With WC, we obtain for Na3InP2 (Ibam) a volume of 24.6 Å3/atom. When Na3InP2 (P21/c) is measured, the volume is 22.15 Å³/atom (diffraction).

With r2SCAN, we obtain for SrMgCu2Cd2 (P-3m1) a density of states within about 0.2 eV of the Fermi energy of 0.423 states/eV per atom.

Calculations on delafossite AgAlO2 (R-3m) (under 1.5 GPa pressure) with PBEsol (remark: without LO-TO splitting) yield a highest-frequency Γ mode without LO–TO splitting of 702 1/cm. Experimentally, AgAlO2 (3-layer polytype, R-3m) at ambient pressure has a highest zone-centre phonon of 711 cm⁻¹ (powder, Raman).

Calculations on Cu4Zn2SiGeS8 (Pm) with PBEsol yield a bulk modulus B of 88 GPa.

Calculations on Ga2SeSTe (Cc) with HSE06 yield a calculated smallest valence-to-conduction band gap at the same k-point of 2.832 eV.

Calculations on zinc-blende GaSb with HSE06 yield a volume of 28.9 Å3/atom.

Calculations on MoZn3 (Pm-3m) with PET-OMat-S (machine-learned potential) yield a volume of 14.5 Å3/atom.

Calculations on LaTiNO2 (I212121) with r2SCAN yield an E_f of -3.00 eV per atom.

Calculations on Ga3AsN2 (I-4m2) with BEEF-vdW yield a volume of 15.3 Å3/atom.

With PBEsol, we obtain for RbTlS (P3m1) an E_f of -0.69 eV per atom.

Calculations on dehydroxylated pyrophyllite (Al2Si4O11) (+1.5% [010] uniaxial strain) with SevenNet-l3i5+D3(BJ) (machine-learned potential) yield a wavenumber of the lowest-lying optical phonon at the Brillouin zone centre (negative if imaginary) of 79.36 1/cm.

Calculations on Ga2Al2P3Sb (R3m) with PBEsol yield an E_f of -0.32 eV per atom.

Calculations on InSeF (P63mc) with DD-r²SCANH yield a calculated Eg of 1.29 eV.

With HSE06+BSE, we obtain for Li2LaAlO4 (I-42m) (+0.8% biaxial strain parallel to (110)) (remark: doubtful) an Eb (lowest direct exciton) of 0.977 eV, a lowest optically allowed excitonic transition energy of 5.865 eV and a refractive index at 589 nm including excitonic effects of 1.964.

Calculations on Y6CN2O3 (C2/m) with r2SCAN yield a density of states within about 0.4 eV of the Fermi energy of 0.197 states/eV per atom, a largest normal-mode wavenumber at the simulation cell's Brillouin-zone center of 534.6 1/cm and an alloy formation enthalpy from the R-3m parent compounds Y2NO and Y2CO of -31.94 meV/atom.

With r2SCAN, we obtain for Be2Si2P3Sb (C2) a wavenumber of the lowest-lying optical phonon at the Brillouin zone centre (negative if imaginary) of 142.2 1/cm.

Calculations on zinc-blende MgSe (-1.2% biaxial strain parallel to (111)) with r2SCAN yield an εs of 6.6.

Calculations on Ca2PbTe3 (P-3m1) with PBEsol yield an εs of 21.3.

Calculations on Tl3AsSe3 (R3m) (at 0.5 GPa) with r2SCAN yield a volume of 29.4 Å3/atom. Experiment gives Tl3AsSe3 (R3m) at ambient pressure a volume of 28.50 Å³/atom (diffraction).

With HSE06, we obtain for Al3BSb4 (Amm2) a calculated smallest valence-to-conduction band gap at the same k-point of 0.408 eV.

With PET-OMat-S (machine-learned potential), we obtain for CoPS (Pmn21) (-2% [100] uniaxial strain) an energy difference ΔE with respect to the unstrained lattice of 3.428 meV/atom and a stress along the uniaxial loading direction (positive for tension) of -4.051 GPa.

With rev-vdW-DF2, we obtain for AlB2-type ZrB2 a density of states within about 0.4 eV of the Fermi energy of 0.109 states/eV per atom.

Calculations on ScZrRhCu (F-43m) (at 12 GPa) with PBEsol+DMFT yield a max. long-lived d moment (PM state) of 0.007 μ_B, a maximum equal-time d-shell moment of 1.214 μ_B and an effective mass enhancement of 1.017.

With HSE12s, we obtain for BaGe2 (P-3m1) a density of states within about 0.2 eV of the Fermi energy of 0.088 states/eV per atom.